| Crystal | Space group | Case | Functional | Remark | Result | observed |
|---|---|---|---|---|---|---|
| tetragonal TaNbRu<sub>2</sub> | P4/mmm, no. 123 | - | GGA-PBEsol | - | elastic constant C<sub>13</sub> 199.2 GPa; elastic constant C<sub>33</sub> 351.1 GPa; elastic constant C<sub>44</sub> 79.92 GPa; VRH Poisson's ratio 0.346; longitudinal wave velocity of the polycrystalline aggregate 5.400 km s⁻¹; transverse sound velocity v<sub>t</sub> of the polycrystalline aggregate 2.621 km s⁻¹ | - |
| tetragonal Pb<sub>5</sub>S<sub>3</sub>Te<sub>2</sub> | I4/mmm, no. 139 | (110)-plane biaxial strain: +1.5%, cell clamped out of plane | PET-MAD-S 1.6 (machine-learned potential) | - | strain energy per atom 4.985 meV atom⁻¹; mean in-plane stress σ<sub>∥</sub> (positive = tensile) 1.692 GPa | - |
| tetragonal ZnCdS<sub>2</sub> | P4/mmm, no. 123 | - | GGA-PBE | - | cell volume per atom 19.1 Å³/atom | - |
| monoclinic ZnCdCu<sub>4</sub>Si<sub>2</sub>Se<sub>8</sub> | Pm, no. 6 | - | GGA-PBE | - | electron band mass 0.08 m_e | - |
| cubic MgTi<sub>2</sub>O<sub>4</sub> | Fd-3m, no. 227 | at 10 GPa | SevenNet-l3i5 (machine-learned potential) | - | cell volume per atom 10.5 Å³/atom | - |
| Ti<sub>3</sub>C<sub>2</sub>Si MAX phase | - | - | GGA-PBEsol | - | lattice parameter a 3.042 Å; c 17.58 Å; ρ 4.612 g/cm3; avg. NN distance r<sub>NN</sub> 2.190 Å | a = 3.067 Å, density 4520 kg/m³ |
| tetragonal GaHf<sub>2</sub>NbO<sub>8</sub> | I-4, no. 82 | - | PET-OMat-S (machine-learned potential) | - | cell volume per atom 11.0 Å³/atom | - |
| CrCl<sub>3</sub> | - | ultrathin sheet | HSE | - | ionization potential 8.39 eV | - |
| γ-P3N5 | Imm2 | - | GGA-PBEsol | - | lowest optical phonon frequency at Γ (imaginary shown as negative) 250.0 cm^-1; average high-frequency dielectric constant 5.317; orientationally averaged refractive index in the long-wavelength limit 2.306 | - |
| rhombohedral Cr<sub>2</sub>O<sub>3</sub> | R-3c, no. 167 | - | GGA-PBEsol | - | lattice parameter a 4.854 Å; c 13.74 Å; ρ 5.399 g/cm3; avg. NN distance r<sub>NN</sub> 1.942 Å; d<sub>min</sub>(Cr–first shell) 1.942 Å; maximum distance from Cr to its first-shell neighbors 2.001 Å | a = 4.954, c = 13.584 Å (eskolaite, α-Al2O3 type, 299 K, X-ray diffraction), density 5.22 g/cm³ (hexagonal, 298 K) |
| Co2CO | P-6m2 | on the lattice of Cr2CO | MS2 | - | mean density of states in a window of roughly ±0.2 eV centred on E<sub>F</sub> 0.563 states/eV per atom; average Fermi velocity 2.493 10⁵ m/s; near-E<sub>F</sub> spin polarization -67.77 %; maximum spin magnetic moment on a single atom 1.230 Bohr magnetons | - |
| NiAs-type PtBi | P63/mmc | - | GGA-PBEsol | - | mean density of states in a window of roughly ±0.2 eV centred on E<sub>F</sub> 0.456 states/eV per atom; average Fermi velocity 9.014 10⁵ m/s; T<sub>m</sub> 1068 K | - |
| hexagonal LaRh<sub>5</sub> | P6/mmm, no. 191 | - | PET-OMat-S (machine-learned potential) | - | cell volume per atom 17.6 Å³/atom | - |
| monoclinic Sc<sub>4</sub>AlGaN<sub>6</sub> | C2, no. 5 | - | GGA-PBE | - | cell volume per atom 10.7 Å³/atom | - |
| TaCuAl10 | R-3 | +1% uniaxial strain along [0001] | PET-OMat-S (machine-learned potential) | - | cell volume per atom 16.2 Å³/atom | - |
| orthorhombic In<sub>2</sub>GaAlN<sub>4</sub> | Fmm2, no. 42 | - | DFT-LDA | doubtful: it includes the strain energy of another functional's geometry | E − E(I-4 ordering) 34.13 meV atom⁻¹ | - |
| orthorhombic Mo<sub>2</sub>C | - | (001)-plane biaxial strain: +1%, cell clamped out of plane | DFT-LDA | - | avg. NN distance r<sub>NN</sub> 2.081 Å; d<sub>min</sub>(C–first shell) 2.081 Å; maximum distance from C to its first-shell neighbors 2.115 Å | - |
| CuPt-ordered InGaSb<sub>2</sub> | - | at 2 GPa | B3LYP | - | theoretical lowest direct band-gap energy E<sub>dir</sub> 0.551 eV | Ga0.5In0.5Sb (alloy, F-43m) at ambient pressure: band gap 0.34 eV |
| RbLaTiO4 | I4mm | - | GGA-PBEsol | - | E<sub>form</sub> -2.97 eV atom⁻¹ | - |
| tetragonal BaHfZn<sub>2</sub> | P4/mmm, no. 123 | +1% axial strain in the [110] direction | GGA-PBEsol | without LO-TO splitting | highest phonon wavenumber at q = 0 (without LO–TO splitting) 153 cm^-1 | - |
| HgZnSe2 | P3m1 | at 4.5 GPa | PET-OMat-S (machine-learned potential) | - | cell volume per atom 25.0 Å³/atom | - |
| tetragonal Cu<sub>2</sub>NF | P-4m2, no. 115 | - | r2SCAN+D3(BJ) | - | mean density of states in a window of roughly ±0.2 eV centred on E<sub>F</sub> 0.301 states/eV per atom; average Fermi velocity 3.767 10⁵ m/s | - |
| TiN | - | -3% axial strain in the [001] direction | GGA-PBEsol | - | cell volume per atom 9.1 Å³/atom | unstrained TiN (Fm-3m): volume 9.49 Å³/atom (diffraction) |
| orthorhombic In<sub>3</sub>P<sub>2</sub>As | Imm2, no. 44 | - | GGA-PBEsol | doubtful: the gap is so narrow that the bands may be inverted | directional harmonic mean hole mass ⟨1/m<sub>h</sub>*⟩⁻¹ 0.050 m_e | - |
| tetragonal Li<sub>6</sub>O<sub>2</sub>ClBr | P4/mmm, no. 123 | +2.4% axial strain in the [001] direction | DFT-LDA | - | cell volume per atom 11.6 Å³/atom | - |
| trigonal Sr<sub>2</sub>In<sub>2</sub>AlPb | P3m1, no. 156 | - | DFT-LDA | - | mean density of states in a window of roughly ±0.2 eV centred on E<sub>F</sub> 0.460 states/eV per atom | - |
| tetragonal Al<sub>3</sub>PAs<sub>2</sub> | I-4m2, no. 119 | [100] axis strained by -2.25%, remaining dimensions unchanged | GGA-PBE | without LO-TO splitting | highest phonon wavenumber at q = 0 (without LO–TO splitting) 428 cm^-1 | - |
| NbWS<sub>4</sub> | - | ultrathin sheet | r²SCAN | without LO-TO splitting | highest phonon wavenumber at q = 0 (without LO–TO splitting) 399 cm^-1 | - |
| monoclinic SnSi<sub>7</sub> | Cm, no. 8 | same cell size and shape as GeSi<sub>7</sub> | GFN1-xTB (tight binding) | - | theoretical lowest direct band-gap energy E<sub>dir</sub> 0.487 eV | - |
| trigonal TiCrAlC | P-3m1, no. 164 | (0001)-plane biaxial strain: +2%, cell clamped out of plane | GGA-PBE | - | mean density of states in a window of roughly ±0.2 eV centred on E<sub>F</sub> 0.484 states/eV per atom; strain energy per atom 11.55 meV atom⁻¹; mean in-plane stress σ<sub>∥</sub> (positive = tensile) 7.123 GPa | - |
| tetragonal BaSrScNbO<sub>6</sub> | P4/nmm, no. 129 | -2.4% axial strain in the [110] direction | GGA-PBE | - | cell volume per atom 13.9 Å³/atom | - |
| trigonal TiSn<sub>2</sub>SSe<sub>5</sub> | P3m1, no. 156 | - | PET-OMat-S+D3(BJ) (machine-learned potential) | - | cell volume per atom 23.7 Å³/atom | - |